Crystal, Space group, System, Functional, Remark, Result, experiment
Sn2TeO6, #162, -, TASK, -, m_e* 1.64 m_0, -
Cu2HgSiS3Se, #8, -, M11, -, calculated band gap E_g 5.82 eV, -
TaMoCN, #186, "P3m1 site ordering, fraction of unlike pairs = 25%", DFT-PBEsol, doubtful: a label or description may not fit the structure that was computed, density of electronic states g(E) within roughly 0.4 eV on either side of the Fermi level 0.456 states/eV per atom; total energy minus that of the P3m1 configuration in which 12% of pairs are unlike 25.52 meV atom⁻¹, -
Mo4Au3O12, #204, -1% (001) biaxial strain, DFT-PBEsol, -, density of electronic states g(E) within roughly 0.4 eV on either side of the Fermi level 0.311 states/eV per atom; elastic strain energy 3.749 meV atom⁻¹; half-trace of the in-plane stress tensor (compression negative) -4.874 GPa, -
CuAgSn, #166, -, DFT-r2SCAN, -, calculated band gap E_g 0.00 eV, -
RuCu7, #225, -, GFN1-xTB (tight binding), without LO-TO splitting, highest Γ-point phonon frequency 167 cm⁻¹, -
TaNb7N4, #156, -, MACE-MPA-0 (machine-learned potential), -, average volume per atom 13.5 Å3/atom, -
SrCd2Bi2, #164, -, DFT-PBEsol, without LO-TO splitting, highest Γ-point phonon frequency 118 cm⁻¹, -
TaPtSe4, #164, "P-3m1 site ordering, fraction of unlike pairs = 50%", r2SCAN+D3(BJ), -, crystal density 8.495 g/cm^3; mean nearest-neighbour distance 2.553 Å; lattice constant a 7.247 Å; lattice parameter c 11.89 Å, -
C6H4BrNO, #4, -, DFT (LDA), doubtful: it relaxed to a cell whose proportions differ from the given one's by over 8%, formation enthalpy -0.02 eV atom⁻¹, -
Hf2NbIn, #63, -, optPBE-vdW, doubtful: it includes the strain energy of another functional's geometry, formation enthalpy -0.09 eV atom⁻¹, -
Mn4Pt2CuAg, #21, -, SevenNet-l3i5 (machine-learned potential), -, average volume per atom 14.3 Å3/atom, -
LiYO2, #129, -, r2SCAN+D3(BJ), -, average volume per atom 12.2 Å3/atom, LiYO2 (P21/c): volume = 12.87 Å³/atom (diffraction)
Ca10SeSTe8, #21, -, GAM, -, calculated E_g^dir 2.397 eV, -
Yb4Bi2O, #139, -, DFT-PBEsol, -, k at 193 nm 1.838, -
Co3PtCu4, #10, -, DFT-r2SCAN, -, lattice constant a 5.284 Å; lattice parameter b 2.621 Å; lattice parameter c 6.918 Å; crystal density 10.85 g/cm^3; mean nearest-neighbour distance 2.492 Å; conventional unit-cell parameter β 90.86 °, -
V3Cr5, #123, +1% (110) biaxial strain, SevenNet-0 (machine-learned potential), -, average volume per atom 12.1 Å3/atom, -
Ba6AlBiSb, #174, -, SCAN, -, density of electronic states g(E) within roughly 0.2 eV on either side of the Fermi level 0.911 states/eV per atom, -
Cd4OS3, #31, -3% strain applied along the [100] axis, SevenNet-l3i5 (machine-learned potential), -, "elastic strain energy 3.096 meV atom⁻¹; σ (uniaxial, tension positive) -1.397 GPa", -
C14H8AuP6O2, #2, at 3 GPa, BEEF-vdW, -, calculated band gap E_g 0.00 eV, -
AgAlFBr3, P1, -, PET-MAD-S 1.6 (machine-learned potential), -, average volume per atom 30.6 Å3/atom, -
BaHfSn2O6, #99, -, r2SCANh, -, calculated E_g^dir 4.262 eV, -
C3H5NSe2, #2, -, OFR2, doubtful: it includes the strain energy of another functional's geometry, formation enthalpy -0.01 eV atom⁻¹, -
Ni2Al3, #139, -, RPA@r2SCAN, -, formation enthalpy -0.47 eV atom⁻¹, Ni2Al3 (P-3m1): formation enthalpy = -67.5 kcal/mol (298 K)